Computed values

crystal & space group & case & observed & functional & mean atomic volume [Å³/atom] \\
\hline
CoCuAl2 & P4mm & - & - & MACE-MPA-0 (machine-learned potential) & 12.8 \\
xenotime-type ScPO4 & - & (001) in-plane biaxial strain of +1% & unstrained ScPO4 (I41/amd): volume = 10.50 Å³/atom (diffraction) & DFT (PBE) & 11.0 \\
Li4SnCO6 & C2, No. 5 & under 16 GPa pressure & - & DFT (PBEsol) & 8.9 \\
willemite-II Si3N4 & I-43d, No. 220 & under 4 GPa pressure & Si3N4 (P63/m) at ambient pressure: volume = 10.40 Å³/atom (295 K, diffraction) & DFT (PBEsol) & 9.5 \\
HfSnO4 & P-4m2, No. 115 & under 20 GPa pressure & - & MACE-MPA-0 (machine-learned potential) & 10.5 \\
Mo3ReS4Te4 & Pm, No. 6 & (001) in-plane biaxial strain of +0.8% & - & rev-vdW-DF2 & 21.5 \\
ordered W0.75Mo0.25S2 & P-6m2, No. 187 & - & - & GFN1-xTB (tight binding) & 17.1 \\
ZrNiGe2 & Pmn2_1, No. 31 & (001) in-plane biaxial strain of +1.5% & - & PET-OMAD-S (machine-learned potential) & 16.1 \\
VTiC2 & R-3m & - & - & DFT (PBE) & 9.5 \\
CaBaHf2O6 & Amm2 & - & - & DFT (PBEsol) & 13.7 \\
CaAl2Ge2 & P-3m1, No. 164 & - & volume = 21.68 Å³/atom (293 K, diffraction) & PET-MAD-S 1.6 (machine-learned potential) & 21.6 \\
Ge2Sc2SeTe4 & Cm, No. 8 & - & - & DFT (PBEsol) & 26.8 \\